compound	symmetry	case	method	volume [Å3/atom]	experimental value
Li2VScO4	P2/m	-	PBE	9.7	-
Ni3Ag3Al2	#25	-2% (001) biaxial strain	LDA	13.0	-
GdIn3	#221	-	LDA+U	23.3	-
rock salt InN	-	-	PBE	13.2	InN (P63mc): volume 15.39 Å³/atom (diffraction)
NaYBi	#139	-3% (001) biaxial strain	MACE-MPA-0 (machine-learned potential)	27.5	-
GaSc3N4	P-43m	-	PBE	14.0	-
Cd6HgTe7	#160	-3% [0001] uniaxial strain	Stillinger-Weber (force field)	33.5	-
rock salt MoC	-	-	PBE	10.4	-